Simulation summary

Task: estimate the DFT-r2SCAN result for cubic Al4As3P (P-43m).
Answer: computed energy band gap 1.69 eV

Task: estimate the revPBE+D3 result for tetragonal Ga2AlPAs2 (I-4m2).
Answer: computed energy band gap 1.47 eV

Q: What does DFT-PBE give for a (110)-oriented surface of orthorhombic ScNbSi4 (F222) (4.2 Å film)?
A: The computed energy band gap is 0.00 eV.

Task: estimate the GLLB-SC result for a thin (10-10)-oriented layer of LiCl (about 14 Å thick, with I for the outermost Cl).
Answer: computed energy band gap 6.40 eV

Task: estimate the DFT-PBE result for hexagonal Fe3Pt3SbAs2 (P-62m).
Answer: computed energy band gap 0.00 eV

Q: What does DFT-HSE06 give for an isolated sheet of Ga8Te3SeS4?
A: The computed energy band gap is 2.57 eV.

Task: estimate the r²SCAN+rVV10 result for a (010)-oriented surface of monoclinic TiNbSi4 (P2_1/m) (5.4 Å film).
Answer: computed energy band gap 0.00 eV

Q: What does DFT-PBEsol give for a (100)-oriented surface of monoclinic GaAlO3 (C2/m) (11.7 Å film)?
A: The computed energy band gap is 3.11 eV.
Experiment gives GaAlO3 (alloy, R-3c) a band gap of 6.45 eV (film, XPS energy-loss onset).

Task: estimate the DFT-PBE result for a (11-20)-oriented surface of hexagonal LiYGa4 (P-6m2) (4.4 Å film).
Answer: computed energy band gap 0.00 eV

Task: estimate the DFT (LDA) result for rhombohedral K4CdAsP (R3m).
Answer: computed energy band gap 0.59 eV

Task: estimate the DFT-PBEsol result for a (110)-oriented surface of tetragonal Ti2TaWN2 (P4mm) (4.3 Å film).
Answer: computed energy band gap 0.00 eV

Task: estimate the DFT-HSE06 result for an isolated sheet of monoclinic W2Se3Te (P2_1/m) (2 layers).
Answer: computed energy band gap 1.52 eV

Task: estimate the PBE0@PBE result for a (010)-oriented surface of monoclinic HfZrO4 (Pc) (15.7 Å film).
Answer: computed energy band gap 6.36 eV

Task: estimate the DFT-HSE06 result for a (100)-oriented surface of monoclinic Pb6S5Se (C2/m) (6.4 Å film).
Answer: computed energy band gap 0.56 eV

Task: estimate the GW (G0W0@PBEsol) result for tetragonal SnGeS4 (I4_1/a).
Answer: computed energy band gap 2.01 eV

Q: What does DFT-PBE give for a (010)-oriented surface of monoclinic Ti2CoPtSi2 (P2_1/m) (7.4 Å film)?
A: The computed energy band gap is 0.00 eV.

Task: estimate the DFT (LDA) result for a (010)-oriented surface of monoclinic TiGeSi (C2/c) (4.2 Å film).
Answer: computed energy band gap 0.00 eV

Q: What does HSE06@PBE give for tetragonal MgO (P4_2/mnm)?
A: The computed energy band gap is 4.91 eV.
Experimentally, MgO (Fm-3m) has a band gap of 7.7 eV (direct, optical).

Task: estimate the DFT-r2SCAN result for a (11-20)-oriented surface of rhombohedral NiAgAl2 (R3m) (7.1 Å film).
Answer: computed energy band gap 0.00 eV

Task: estimate the revPBE result for a (010)-oriented surface of orthorhombic Mn3S2Se (Immm) (9.8 Å film).
Answer: computed energy band gap 0.00 eV

Task: estimate the DFT (LDA) result for tetragonal KCoMnAs2 (I-4m2).
Answer: computed energy band gap 0.00 eV

Task: estimate the DFT-PBE result for the (110) surface of WCu (P4/mmm) (7.5 Å film).
Answer: computed energy band gap 0.00 eV

Q: What does PBE+D3(BJ) give for cubic ZnS?
A: The computed energy band gap is 2.23 eV.
When it is measured, the band gap is 3.6 eV (β, 0 K).

Task: estimate the DFT (LDA) result for a sheet of TaSnS3Se (Pm) (1 layer).
Answer: computed energy band gap 0.00 eV

Task: estimate the DFT-r2SCAN result for a (100)-oriented surface of tetragonal LaNi2Si2 (I4/mmm) (6.1 Å film).
Answer: computed energy band gap 0.00 eV

Task: estimate the DFT-PBEsol result for a (010)-oriented surface of orthorhombic Sr2Si (10.3 Å film) (remark: doubtful: the gap is so narrow that the bands may be crossed or inverted).
Answer: computed energy band gap 0.12 eV

Task: estimate the PBE+D3(BJ) result for cubic Al4Sb3P (P-43m).
Answer: computed energy band gap 0.82 eV

Task: estimate the DFT-PBE result for a (001)-oriented surface of C54-TiSi2 (10.7 Å film).
Answer: computed energy band gap 0.00 eV
Experiment gives bulk TiSi2 (Fddd) a band gap of 0 eV (a metal, no gap).

Q: What does DFT-PBEsol give for a (11-20)-oriented surface of trigonal Hg2SeTe (P3m1) (8.8 Å film)?
A: The computed energy band gap is 0.79 eV.

Task: estimate the DFT-HSE06 result for a (001)-oriented surface of monoclinic Si (C2/m) (17.4 Å film, hydrogen-capped).
Answer: computed energy band gap 1.43 eV
In the lab, bulk Si (cubic, Fd-3m) shows a band gap of 1.11 eV.

Q: What does DFT (LDA) give for orthorhombic Ta4NbWC2N4 (Imm2)?
A: The computed energy band gap is 0.00 eV.

Task: estimate the DFT-PBEsol result for cubic Al3Pb (Pm-3m).
Answer: computed energy band gap 0.00 eV